How well do first-principles methods describe NiRhAs (P4/nmm)?

Volume
- calculated, PET-MAD-S 1.6 (machine-learned potential): 13.07 Å³/atom
- calculated, r²SCAN: 13.08 Å³/atom
- calculated, r2SCAN+rVV10: 12.95 Å³/atom
- calculated, MACE-MPA-0 (machine-learned potential): 13.37 Å³/atom
- calculated, LAK: 13.67 Å³/atom
- calculated, SevenNet-l3i5 (machine-learned potential): 13.41 Å³/atom
- calculated, GGA-PBE: 13.43 Å³/atom
- calculated, PET-OMat-S (machine-learned potential): 13.36 Å³/atom
- calculated, GGA-PBEsol: 12.9 Å³/atom
- calculated, rev-vdW-DF2: 13.22 Å³/atom
- measured: 13.05 Å³/atom (diffraction)

Density
- calculated, GGA-PBEsol: 10.15 g/cm³
- calculated, r²SCAN: 10.01 g/cm³
- calculated, r2SCAN+rVV10: 10.11 g/cm³
- calculated, rev-vdW-DF2: 9.91 g/cm³
- calculated, GGA-PBE: 9.75 g/cm³
- measured: 10.19 g/cm³ (zaccariniite, Cu2Sb type, calculated from X-ray cell)

Lattice constant a
- calculated, GGA-PBEsol: 3.558 Å
- measured: 3.565 Å (diffraction)